First-principles data

In2GaAlPAs3 (space group Fmm2) by DFT-HSE06 -> computed band gap 1.3 eV
Sc3Ni2Ga (space group P4/mmm) by DFT-HSE06 -> computed band gap 0.0 eV
SrMgZn2 (space group R-3m), (11-20) surface plane, t_film = 6.9 Å by DFT (LDA) -> computed band gap 0.0 eV
Nb2Cu3Al (space group P63/mmc), (10-10) surface plane, t_film = 8.5 Å by HSE12s -> computed band gap 0.0 eV
Mg5Hf3 (space group P4/mmm) by DFT-r2SCAN -> computed band gap 0.0 eV
ZrNi5B2 (space group Immm), (100) surface plane, t_film = 8.4 Å by r²SCAN+SOC -> computed band gap 0.0 eV
ScPt5Sb (space group P4/mmm) by DFT-HSE06 -> computed band gap 0.0 eV
Ge6SiC (space group R3m), (11-20) surface plane, t_film = 7.6 Å by DFT-HSE06 -> computed band gap 0.5 eV
B5PAs3Sb (space group R3m), (11-20) surface, 3.4 Å film by DFT-HSE06 -> computed band gap 2.0 eV
Au2GeSb (space group Pmmn) by DFT-HSE06 -> computed band gap 0.0 eV
CoAu2AgIn (space group P3m1), (11-20) surface, 6.5 Å film by DFT-HSE06 -> computed band gap 0.0 eV
HfZr3N4 (space group P4/mmm) by DFT-HSE06 -> computed band gap 0.0 eV
Li2CaBr4 (space group C2/m), (110) surface, 8.1 Å film by rMGGAC -> computed band gap 5.8 eV
Co5InAl4 (space group P4/mmm) by DFT-HSE06 -> computed band gap 0.0 eV
4H hexagonal Ag, (11-20) surface plane, t_film = 5.7 Å by HSE03 -> computed band gap 0.0 eV [lab value: bulk Ag (phase not stated): band gap 0 eV (a metal, no gap)]
CaZnAl (space group Imm2), (100) surface, 6.8 Å film by EV93 -> computed band gap 0.0 eV
BaAgSbSe3 (space group P21/m) by rev-vdW-DF2 -> computed band gap 0.7 eV
Pd2NiSiGe3 (space group Cm) by HSE12s -> computed band gap 0.0 eV
Co3Ag2Cu2 (space group I4mm), (100) surface plane, t_film = 5.3 Å by DFT-PBEsol -> computed band gap 0.0 eV
VMoAs4 (space group Cm), (010) surface plane, t_film = 9.8 Å by DFT-PBEsol -> computed band gap 0.0 eV
Ga5P2Sb3 (space group R3m), (11-20) surface plane, t_film = 6.2 Å by DFT-HSE06 -> computed band gap 0.7 eV [lab value: GaP0.40Sb0.60 (alloy, zinc blende, F-43m): band gap 1.04 eV (film, 300 K, spectroscopic ellipsometry)]
Y2Sc5N7 (space group C2/m), (100) surface plane, t_film = 10.2 Å by DFT-r2SCAN -> computed band gap 0.9 eV
BaRhAg2In4 (space group R-3m), (11-20) surface plane, t_film = 6.9 Å by DFT-r2SCAN -> computed band gap 0.0 eV
Mg3Ge2 (space group P43212), (101) surface, 9.9 Å film by optB86b-vdW -> computed band gap 0.0 eV